Computed values

GGA-PBEsol gives In2AlSb2As (I-4m2) a volume per atom of 30.6 A^3/atom.
GGA-PBE gives B1 ScAs ((001) plane strained biaxially by -2.4%) a density of states within about 0.2 eV of the Fermi energy of 0.135 states/eV per atom, a Drude ħω_p (rms average over x, y and z) of 3.299 eV, a Drude ħω_p (ab-plane component) of 3.354 eV, a Drude ħω_p (c-axis component) of 3.186 eV, a direction-averaged ρλ of 34.76 10⁻¹⁶ Ω m² and a resistivity–mean free path product in the basal plane of 33.68 10⁻¹⁶ Ω m².
PBE+D3(BJ) predicts that zinc-blende CdTe (F-43m) has a volume per atom of 34.7 A^3/atom. As measured, CdTe (F-43m) has a volume of 34.01 Å³/atom (diffraction).
LDA predicts that ZrPtSi (F-43m, no. 216) (remark: without LO-TO splitting) has a highest optical phonon frequency at Γ of 269 cm-1.
LDA gives δ-Al3Ni2 (under 6 GPa) a volume per atom of 12.6 A^3/atom.
GGA-PBEsol gives rhombohedral KNbO3 (R3m) a volumetric mass density of 4.663 g/cm^3, an average nearest-neighbour interatomic distance of 2.072 Å, an a-axis length of 5.655 Å, a c-axis lattice parameter of 6.944 Å and an average of the 6 shortest interatomic distances from the K site of 2.791 Å. Experimentally, KNbO3 (orthorhombic, Amm2) has a density of 4.621 g/cm³ (single crystal).
r²SCAN gives fcc Pd (under 6 GPa) a density of states within about 0.2 eV of the Fermi energy of 1.994 states/eV per atom, a Fermi velocity averaged over the Fermi surface of 2.989 10⁵ m/s, a Drude ħω_p (rms average over x, y and z) of 7.513 eV and a direction-averaged ρλ of 4.352 10⁻¹⁶ Ω m². Measurements on Pd (Fm-3m) at ambient pressure find a plasma energy of 5.67 eV (from infrared Drude fit, optical).
revPBE predicts that wurtzite AlN (P63mc, no. 186) ((0001) plane strained biaxially by +2.4%) has a computed minimum vertical band gap of 3.670 eV. When unstrained AlN (wurtzite, P63mc) is measured, the band gap is 6.2 eV (298 K).
r²SCAN gives fluorite-type SrCl2 (Fm-3m) a conduction-band effective mass of 0.40 m₀.
GGA-PBEsol gives LuNiC2 (Amm2, no. 38) a volumetric mass density of 9.568 g/cm^3, an average nearest-neighbour interatomic distance of 1.800 Å, an a-axis length of 3.415 Å, a b lattice parameter of 4.455 Å, a c-axis lattice parameter of 5.879 Å and an average of the 14 shortest interatomic distances from the Lu site of 2.697 Å. In the lab, LuNiC2 (Amm2) shows a = 3.45, b = 4.479, c = 5.986 Å (295 K, powder X-ray diffraction, on the paper's own axes).
PET-OMat-S (machine-learned potential) gives Ti2VC2N (I4mm, no. 107) a heat of formation of -1.04 eV per atom.
revPBE gives D022 NbPd3 a density of states within about 0.2 eV of the Fermi energy of 0.469 states/eV per atom and a Fermi velocity averaged over the Fermi surface of 4.578 10⁵ m/s.
r²SCAN gives TaNbMoC2 (R3m, no. 160) (in the TaVMoC2 lattice) a (ρλ)_c of 7.222 10⁻¹⁶ Ω m².
GLLB-SC gives wurtzite ZnSe (P63mc) a conduction-band effective mass of 0.13 m₀. In experiments on ZnSe (F-43m), the electron mass is 0.16 m_e (298 K, density-of-states).
LDA (VWN) gives CdCo2Ge (Fm-3m) a computed bandgap energy of 0.00 eV.
GGA-PBE gives Lu (P63/mmc) a volume per atom of 29.2 A^3/atom. When Lu (P63/mmc) is measured, the volume is 29.50 Å³/atom (diffraction).